In experiments on ZnTe (F-43m), the volume is 28.08 Å³/atom (diffraction). With CHGNet 0.3.0 (machine-learned potential), we obtain for ZnTe a mean atomic volume of 29.7 Å^3/atom.